[HSEsol] MgCd3SSe3 (Cm), (010) surface, 8.5 Å film: ionization potential = 6.59 eV
[DFT (PBEsol)] FeOs3In12 (Amm2): cell volume per atom = 21.7 Å³ per atom
[HSE06 hybrid DFT] ordered ZrS₀.₅Se₁.₅, Cl substituting for Se (Cl_Se) (site 3 of 3) in a sheet, 1 in 18 (remark: doubtful: the k-mesh, or the interpolation on it, may be too coarse): workfunction = 5.14 eV
[HSE06 hybrid DFT] zinc gallium oxide spinel: CBM effective mass = 0.27 m0
[r2SCAN meta-GGA] Sc₅Ru₄In (P4/mmm), (110) surface plane, 9.1 Å film: average nearest-neighbour interatomic distance = 2.723 Å, height difference between the highest and lowest nuclei in the film = 7.112 Å, minimum nearest-neighbour distance = 2.617 Å
[TM] Ba₂PI (R-3m), neutral vacant P site (Va_P), 28-atom cell, from the pure elements (remark: doubtful: it includes the strain energy of another functional's geometry): defect formation energy = 3.06 eV
[HSE06 hybrid DFT] Ba2FeNbO6 (Fm-3m) (remark: not the ground state): calculated bandgap energy = 2.68 eV
[r2SCAN meta-GGA] ordered TiMnCoGa₀.₅Al₀.₅ (P-4m2), neutral Co on the Ti site (Co_Ti) (site 2 of 2), 32-atom cell (remark: doubtful): mean outward NN displacement Δr around the defect = -0.071 Å, max. displacement of host atoms = 0.169 Å
[PET-MAD-S 1.6 (machine-learned potential)] Pt₃S₂Se₄, sheet: heat of formation = -0.44 eV/atom
[HSE06 hybrid DFT] Sc₅RhGa₄ (P4/mmm), (110) surface plane, 9.3 Å film (remark: doubtful: it includes the strain energy of another functional's geometry): surface energy γ = 1.32 J/m^2
[optPBE-vdW] RhCo₂ (P4/nmm), (100) surface plane, 10.3 Å film: workfunction = 4.69 eV
[PET-OMAD-S (machine-learned potential)] orthorhombic tungsten monophosphide, Bi substituting for P (Bi_P), 1 in 16: ΔE_sub = 4.18 eV
[MS-PBEl] Fe5Si3 (P63/mcm), Au substituting for Si, 1 in 12: density of electronic states g(E) within roughly 0.4 eV on either side of the Fermi level = 0.553 states/eV per atom, spin polarization near the Fermi level = -43.58 %, total spin magnetic moment of the cell = 38.82 μ_B, largest single-site spin moment (m_max) = 2.779 μ_B
[rev-vdW-DF2] ordered MgSe₀.₅Te₀.₅ (R3m), Bi substituting for Se (Bi_Se), 1 in 16 (remark: doubtful: it includes the strain energy of another functional's geometry): ΔE_sub = 3.27 eV
[HSE06@PBE] W2MoS6 (Cm), sheet, 1 layer: calculated minimum direct band gap = 2.215 eV
[HSE06+D3(BJ)] CuS₂C₂O₆F₆ (P-1): harmonic mean of the directional hole effective masses = 2.745 m0, largest single-site spin moment (m_max) = 0.825 μ_B
[optB88-vdW] BaTlAs (P3m1), (11-20) surface plane, 11.5 Å film: calculated minimum direct band gap = 0.845 eV
[mBEEF] La₂Pd₆Sn (P-3m1): density of electronic states g(E) within roughly 0.2 eV on either side of the Fermi level = 0.506 states/eV per atom
[SG4] ordered Hf₀.₂₅Zr₀.₇₅Sb₀.₅P₀.₅ (P3m1): density of electronic states g(E) within roughly 0.2 eV on either side of the Fermi level = 0.229 states/eV per atom
[PET-OMat-S (machine-learned potential)] Ta₃Nb₄Rh (P4/mmm), (110) surface plane, 4.6 Å film: surface energy γ = 2.13 J/m^2
[AM05] TiMnO4 (P21/c), P substituting for O (next to 1 Mn and 2 Ti), 1 in 24 (remark: doubtful: it includes the strain energy of another functional's geometry): ΔE_sub = 4.70 eV
[DFT (PBEsol)] ordered Mg₂IrGe₀.₅Si₀.₅ (P-6m2), Bi substituting for Ge (Bi_Ge), 1 in 4: ΔE_sub = 1.73 eV
[PET-OMAD-S (machine-learned potential)] Ag2GeS3 (Imm2): cell volume per atom = 21.6 Å³ per atom [expt.: Ag2GeS3 (Cmc21): volume 22.06 Å³/atom (diffraction)]
[HSE06 hybrid DFT] MnPtCuAl (F-43m), (110) surface plane, 6.4 Å film (remark: doubtful: it includes the strain energy of another functional's geometry): surface energy γ = 1.33 J/m^2